Computed values

According to PBEsol+D3(BJ), the (001) surface plane of orthorhombic ordered Mg0.6Zn0.4O in Immm (thickness t = 22.5 Å) (remark: doubtful: it includes the strain energy of another functional's geometry) has a γ_surf of 2.69 J m-2.

At the PBE level, the (11-20) surface plane of rhombohedral Ga2Al2SbAs3 in R3m (thickness t = 8.3 Å) shows an E_vac − E_CBM of 4.01 eV.

According to PBE, cubic Laves phase LaAl2 in Fd-3m has a mean atomic volume of 22.5 Å³/atom.

When Sb2Se3 (orthorhombic, Pbnm setting, Pnma) is measured, the ionisation energy is 5.13 eV ((100) face, XPS valence band edge and secondary electron cut-off). At the HSE06 level, a sheet of rhombohedral Sb2Se3 in R-3m (3 layers) shows an E_vac − E_VBM of 5.24 eV.